tetragonal Ca<sub>3</sub>HgTl (space group I4mm, No. 107)
functional: r2SCAN meta-GGA
V/N: 30.6 A^3/atom

ZrRh (space group Cmcm)
functional: r2SCAN meta-GGA
V/N: 18.0 A^3/atom
measured: ZrRh (Pm-3m): volume 17.24 Å³/atom (diffraction)

monoclinic BaBeTe<sub>2</sub> (space group C2/c, No. 15)
functional: r2SCAN meta-GGA
V/N: 32.0 A^3/atom

cubic LuTaOs<sub>2</sub> (space group Pm-3m, No. 221)
functional: r2SCAN meta-GGA
V/N: 17.1 A^3/atom

hexagonal SiO<sub>2</sub> (space group P-62c, No. 190)
functional: DFT (PBE)
V/N: 20.0 A^3/atom
measured: SiO2 (P3121): volume 12.56 Å³/atom (diffraction)

hexagonal TiAsI<sub>3</sub>Cl<sub>4</sub> (space group P6<sub>3</sub>mc, No. 186)
functional: r²SCAN+D4
V/N: 37.5 A^3/atom

rhombohedral LiMnF<sub>3</sub> (space group R3c, No. 161)
functional: DFT (PBE)
V/N: 11.5 A^3/atom

monoclinic Fe<sub>5</sub>NiAs<sub>6</sub> (space group C2/m, No. 12)
functional: r2SCAN meta-GGA
V/N: 14.7 A^3/atom

monoclinic Li<sub>3</sub>WO<sub>3</sub>F<sub>3</sub> (space group P2<sub>1</sub>/m, No. 11)
functional: r²SCAN+rVV10
V/N: 10.8 A^3/atom

tetragonal CsUOCl<sub>4</sub> (space group P4/mcc, No. 124)
functional: r2SCAN meta-GGA
V/N: 32.5 A^3/atom

SrCo2As2 (space group I4/mmm)
functional: r2SCAN meta-GGA
V/N: 18.2 A^3/atom

cubic IrGe<sub>3</sub> (space group Im-3, No. 204)
functional: r2SCAN meta-GGA
V/N: 20.0 A^3/atom